Computed values

compound, space group, system, method, remark, result, measured
zirconium titanium vanadium nitride (ZrTiVN3), "P3m1, No. 156", +2.4% equibiaxial strain in (0001), r2SCAN, doubtful, shortest N–X distance (X in the first shell) 2.117 Å, -
Mg2PN3, Cmc21, -, HSE06, -, calculated E_gap 5.13 eV, "band gap 5.0 eV (powder, diffuse reflectance)"
intermetallic Hf5Pt3, "P-4m2, No. 115", -, r2SCAN, -, electronic density of states near the Fermi level (within about 0.2 eV) 0.647 states/eV per atom, -
ordered Hf0.5Ti0.5N, "Pmmn, No. 59", at the lattice parameters of HfZrN2, AM05, -, electronic density of states near the Fermi level (within about 0.2 eV) 0.396 states/eV per atom, -
MgIn2SiN4, "I-42m, No. 121", "under biaxial strain of +2.4% in the (001) plane, other dimensions fixed", HSE06, -, calculated E_gap 2.19 eV, -
zirconium selenide (Zr3Se), "Cmcm, No. 63", uniaxially strained by +3% along [010], PBEsol, -, average volume per atom 20.3 Å³ per atom, -
intermetallic IrCo4Ni2, "R3m, No. 160", "under biaxial strain of -3% in the (0001) plane, other dimensions fixed", PBEsol, -, net magnetic moment μ 1.06 μB per atom, -
HfZrSi2C4, "P3m1, No. 156", +4.5% equibiaxial strain in (0001), MS2, -, calculated E_g (direct) 1.348 eV, -
BeZn4S3Se2, I-4m2, -, PBEsol, -, formation energy -0.77 eV per atom, -
alpha-Ta2C, "P-3m1, No. 164", strained +1.12% in shear between [1-100] and [0001], r2SCAN, -, average nearest-neighbour interatomic distance 2.189 Å; shortest Ta–X distance (X in the first shell) 2.189 Å; maximum first-shell bond length around tantalum 2.196 Å, -
Mn2FeNi2CoAl2, "P-4m2, No. 115", -, AM05, doubtful: it includes the strain energy of another functional's geometry, formation energy -0.31 eV per atom, -
magnesium cadmium zinc telluride (MgCdZn4Te6), "P3m1, No. 156", -, r2SCAN, -, formation energy -0.62 eV per atom, -
B19 TiPt, Pmma, "+4.5% uniaxial strain along [010], other dimensions held", r2SCAN, -, optical reflectance for 589 nm light 48.01 %; refractive index at a wavelength of 589 nm 3.320; imaginary part of the refractive index at 589 nm 2.623; refractive index at a wavelength of 193 nm 1.429; imaginary part of the refractive index at 193 nm 2.432, -
C10H2F4O2S, "P-1, No. 2", pressurized to 1 GPa, r²SCAN+D3(BJ), -, cell length a 5.508 Å; lattice constant c 10.45 Å; ρ_calc 2.110 g/cm³; average nearest-neighbour interatomic distance 1.308 Å; shortest S–X distance (X in the first shell) 1.713 Å; maximum first-shell bond length around sulfur 1.714 Å, "C10H2F4O2S (P-1): a = 5.802 Å (single crystal, 120 K, single-crystal X-ray diffraction, on the paper's own axes)"
yttrium scandium aluminum nitride (YSc2Al2N5), "C2/m, No. 12", +1% equibiaxial strain in (001), PBEsol, doubtful, electron effective mass 0.37 m_0, -
Cs2Li4Ac2BiSb3, "Cm, No. 8", -, HSE06, -, formation energy -0.91 eV per atom, -
Au2HgSnS2Te2, "Fmm2, No. 42", -, LDA, -, electronic density of states near the Fermi level (within about 0.2 eV) 0.152 states/eV per atom, -
ordered Hf0.75Zr0.25Ru, "Pmmm, No. 47", -, r2SCAN, -, cell length a 3.235 Å; lattice parameter b 4.578 Å; lattice constant c 9.157 Å; ρ_calc 12.62 g/cm³; average nearest-neighbour interatomic distance 2.796 Å, -
Ba3SrAu2O, C2/m, +0.5% uniaxial strain along [010], PBEsol, doubtful: it relaxed to a cell whose proportions differ from the given one's by over 8%, average volume per atom 31.1 Å³ per atom, -
ScRhPtSn, I-4m2, +3% biaxial strain in the (110) plane, r2SCAN, -, (110) out-of-plane strain -1.629 %, -
silver zinc tantalum oxide (AgZnTaO4), "I-4, No. 82", -, CHGNet 0.3.0 (machine-learned potential), -, G_VRH 5.57 GPa; Young's modulus (Voigt–Reuss–Hill average) 15.99 GPa; elastic stiffness coefficient c11 45.90 GPa; elastic stiffness coefficient c12 34.38 GPa; elastic stiffness coefficient c13 42.06 GPa; elastic stiffness coefficient c33 57.33 GPa, -
GeBr4, "I-42m, No. 121", pressurized to 6 GPa, HSE06+D3, -, calculated E_gap 3.49 eV, -
ordered HgSe0.5Te0.5, "I212121, No. 24", -, PBEsol, -, energy per atom referenced to the I-42m atomic arrangement -0.534 meV/atom, -
Ti4NbN4, I4/m, -, HSE06, -, electronic density of states near the Fermi level (within about 0.2 eV) 0.320 states/eV per atom; G_VRH 163.0 GPa; Young's modulus (Voigt–Reuss–Hill average) 409.3 GPa; elastic stiffness coefficient c11 539.4 GPa; elastic stiffness coefficient c12 181.6 GPa; elastic stiffness coefficient c13 144.6 GPa, -
CdH2F4, Fddd, -, r2SCAN, -, formation energy -2.03 eV per atom, -
In3NAsSb, "Cm, No. 8", "Cm-ordered, unlike-pair fraction 56%", HSEsol, -, calculated E_gap 0.00 eV, -
La7YO12, Pm, -, PBEsol, -, average volume per atom 15.1 Å³ per atom, -
strontium lithium germanide (SrLi4Ge3), "P4/mmm, No. 123", -, r2SCAN, -, formation energy -0.34 eV per atom, -
hafnium platinum selenide (Hf3PtSe8), "P1, No. 1", P1 site ordering, PET-OMAD-S+D3(BJ) (machine-learned potential), -, K_0 45 GPa, -
intermetallic Mg5RhZn, "P4/mmm, No. 123", -, PET-OMAD-S (machine-learned potential), -, minimum optical phonon frequency ω_min at the Γ point (imaginary modes negative) 98.57 1/cm, -
NaAlSiO4, "C2, No. 5", -, SevenNet-l3i5 (machine-learned potential), -, average volume per atom 13.8 Å³ per atom, "NaAlSiO4 (P32): volume 13.44 Å³/atom (300 K, diffraction)"
RbTlLi2Cd2Te4, C222, -, MN12-SX, doubtful, directional harmonic mean hole mass ⟨1/m_h*⟩⁻¹ 0.565 m_0, -